DFT results

compound & space group & lab value & method & remark & theoretical energy band gap [eV] \\
\hline
rhombohedral SbSiTe3 & R-3 & band gap = 0.6 eV (powder, optical absorption edge) & DD-RSH-CAM with spin-orbit coupling & - & 0.7 \\
kappa-Al2O3 & - & Al2O3 (α, R-3c): band gap = 8.7 eV (single crystal) & DD-RSH-CAM & - & 9.1 \\
triclinic Bi3SbO7 & P-1 & band gap = 2.71 eV (powder, UV-vis diffuse reflectance) & an optimally tuned hybrid with spin-orbit coupling & - & 3.6 \\
tetragonal Ba3OTe2 & P4/nmm & - & HSE06 & - & 1.2 \\
Ag2MgGeO4 & I-4 & - & r²SCAN & - & 0.8 \\
PrMg5Hg2 & Immm & - & r²SCAN & 4f levels left out & 0.0 \\
orthorhombic BiMg2VO6 & Cmcm & - & HSE06 & - & 4.7 \\
rhombohedral Ag3BO3 & R-3c & - & DD-r²SCANH with spin-orbit coupling & - & 2.8 \\